Calculations on MoP (space group P-6m2) with GGA-PBE yield a formation energy of -0.68 eV per atom.

With B3LYP, we obtain for fluorite CaF$_2$ a calculated minimum direct band gap of 10.04 eV. When it is measured, the smallest direct gap is 12.1 eV (far-UV reflectance).

With GGA-PBEsol, we obtain for Sr2MgMoO6 (space group I4/m) a softest optical mode frequency at q = 0 (negative if unstable) of 28.11 1/cm.

With CHGNet 0.3.0 (machine-learned potential), we obtain for Cu2InGaSe4 (space group I-4) (+3% biaxial strain in the (100) plane) a strain energy per atom of 3.124 meV atom⁻¹ and a mean biaxial stress (tension positive) of 0.675 GPa.

With LDA, we obtain for Co3Ni2Si10 (space group C2/m) (+2.25% shear strain between [010] and [001]) an average nearest-neighbor distance of 2.275 angstrom, a minimum first-shell distance around Co of 2.262 angstrom and a maximum distance from Co to its first-shell neighbors of 2.315 angstrom.

With SevenNet-0 (machine-learned potential), we obtain for TaNbCSi (space group R3m, No. 160) a bulk modulus of 203 GPa.

Calculations on Th2In (space group I4/mcm) with SevenNet-l3i5 (machine-learned potential) yield a V/N of 30.8 Å^3/atom.

With GGA-PBEsol, we obtain for SnPbO$_3$ (space group P4mm, No. 99) (same cell size and shape as PbTiO$_3$) a CBM effective mass of 0.32 m₀.

Calculations on MnAgYO$_4$ (space group Pbcm, No. 57) with PBE+U yield a V/N of 12.6 Å^3/atom.

With GGA-PBE, we obtain for AlGa$_7$P$_6$Sb$_2$ (space group Pm, No. 6) (remark: doubtful: the gap is so narrow that the bands may be crossed or inverted) a calculated minimum direct band gap of 0.107 eV.

Calculations on Sc$_2$InBN$_4$ (space group Cm, No. 8) ((010) plane strained biaxially by -0.75%) with GGA-PBEsol (remark: without LO-TO splitting) yield an ω$_{max}$(Γ) of 1043 1/cm.

With MACE-MPA-0+D3(BJ) (machine-learned potential), we obtain for PtZrS$_4$ (space group P-3m1, No. 164) (remark: without LO-TO splitting) an ω$_{max}$(Γ) of 331 1/cm.

Calculations on rutile FeF$_2$ (space group P4$_2$/mnm, No. 136) with HSE yield a net magnetization of 0.00 μ_B/atom. When FeF2 (amorphous) is measured, the saturation moment per atom is 1.3 μB (film, approximate; saturated at high field, below 21 K, magnetization).

Calculations on SnGe (space group P6$_3$mc, No. 186) with LDA (remark: doubtful: it includes the strain energy of another functional's geometry) yield an energy difference ΔE with respect to the R-3m phase of -65.07 meV atom⁻¹.

Calculations on TiHfO$_4$ (space group I-4m2, No. 119) with GGA-PBEsol yield a CBM effective mass of 0.76 m₀.

With GGA-PBE, we obtain for W3Al (space group Immm) (+1.2% uniaxial strain along [001]) a maximum distance from Al to its first-shell neighbors of 3.186 angstrom and a ⟨ε$_⊥$⟩ of -0.374 %.

With GFN1-xTB (tight binding), we obtain for Co3PtSi4 (space group R3) a C$_{44}$ of 57.03 GPa, a Poisson's ratio ν$_H$ in the Hill approximation of 0.346, a polycrystalline P-wave velocity of 5.153 km/s, a speed of sound (shear waves, polycrystal) of 2.498 km/s and a Debye temperature Θ$_D$ from the average sound velocity of 359.4 K.

With GGA-PBE, we obtain for NbCuO$_3$ (space group R-3c, No. 167) (uniaxial [1-100] strain of -1.2%) a calculated minimum direct band gap of 0.415 eV. In experiments on unstrained NbCuO3 (C2/m), the smallest direct gap is 2.09 eV (powder, diffuse reflectance).

With LDA, we obtain for Mo$_2$Nb$_2$Se$_5$Te$_3$ (space group Pm, No. 6) (under uniaxial strain of +1.6% in the [001] direction, other dimensions fixed) an electronic DOS in a window of about ±0.4 eV centered on the Fermi energy of 0.448 states/eV per atom.

Calculations on PtRu$_3$ (space group Pmm2, No. 25) with MACE-MPA-0 (machine-learned potential) yield a formation energy of 0.04 eV per atom.

With GGA-PBEsol, we obtain for Mo$_2$WTaAs$_4$ (space group Pmm2, No. 25) (same cell size and shape as TaWMo$_2$P$_4$) a calculated band gap of 0.00 eV.

Calculations on TiHfPb$_2$O$_6$ (space group Pmm2, No. 25) ((001) plane strained biaxially by +1.6%) with r2SCANh (remark: doubtful: the step to a band edge, which was taken from another method's bands, may not hold here) yield a calculated band gap of 3.48 eV.

Calculations on C54 TiSi$_2$ (space group Fddd, No. 70) (under biaxial strain of +3.6% in the (001) plane, other dimensions fixed) with GGA-PBEsol yield an electronic DOS in a window of about ±0.2 eV centered on the Fermi energy of 0.367 states/eV per atom, a strain energy per atom of 36.13 meV atom⁻¹ and a mean biaxial stress (tension positive) of 10.82 GPa.

Calculations on Mn$_2$FeCuO$_6$ (space group R3, No. 146) with GGA-PBE yield a net magnetization of 0.10 μ_B/atom.